Computed values

- rock salt indium nitride: PW91 density of states within about 0.4 eV of the Fermi level 0.043 states/eV per atom
- Sn₂GePb (P-4m2): PET-MAD-S 1.6 (machine-learned potential) lowest optical phonon at the zone centre (negative if imaginary) 35.82 cm⁻¹
- Mn₃Sn (I4/mmm), +2.4% isotropic strain within the (001) plane: DFT (PBEsol) density of states within about 0.2 eV of the Fermi level 0.632 states/eV per atom, mean Fermi velocity 2.606 10⁵ m/s, spin polarisation near the Fermi level -63.35 %, largest spin moment on one atom 3.158 μB, energy relative to the unstrained cell 9.913 meV/atom, mean in-plane stress, positive in tension 4.765 GPa [observed: unstrained Mn3Sn (phase not stated): ordered moment = 3 μB (for Mn, approximate, non-collinear 120 degree order)]
- In₂Ga₃AlSb₆ (Cm): PET-MAD-S 1.6 (machine-learned potential) bulk modulus 46 GPa
- MgCo₃O₄ (Amm2): DFT (PBEsol) (remark: not the ground state) volume 12 Å³ per atom
- hexagonal diamond silicon, +1% isotropic strain within the (10-10) plane: spline MEAM (force field) volume 20 Å³ per atom [observed: unstrained Si (Fd-3m): volume = 20.02 Å³/atom (300 K, diffraction)]
- L21 MnNi₂Ge, uniaxial [001] strain of -3%: DFT (PBEsol) volume 12 Å³ per atom
- B2 YCu, at p = 1 GPa: DFT (LDA) density of states within about 0.2 eV of the Fermi level 0.576 states/eV per atom, mean Fermi velocity 5.919 10⁵ m/s
- Sn₃SiGe₂ (Imm2), -1% isotropic strain within the (001) plane: DFT (PBEsol) longest distance from Si to its first shell of neighbours 2.593 Å, strain normal to the (001) plane 0.933 %
- cubic perovskite cesium lead bromide: DFT (LDA) mean electron effective mass 0.16 electron masses
- Pb₂Si₃C₃Sn₂ (P3m1): optB88-vdW calculated band gap 0.0 eV
- t-zirconia: DFT (PBE) lattice constant a 3.621 Å, lattice constant c 5.283 Å, density 5.907 g/cm³, mean distance to the nearest neighbour 2.078 Å [observed: a = 5.11 Å (tetragonal, face-centred fluorite-type cell), density = 6.1 g/cm³ (tetragonal, high-temperature form)]